[DFT (PBE)] NiAs-type TiSe (P63/mmc): volume per atom = 17 A^3/atom; vs lab value: volume 17.06 Å³/atom (diffraction)
[MACE-MPA-0 (machine-learned potential)] BiInSe3, freestanding sheet: lowest zone-center optical phonon frequency (negative if imaginary) = 18.63 cm^-1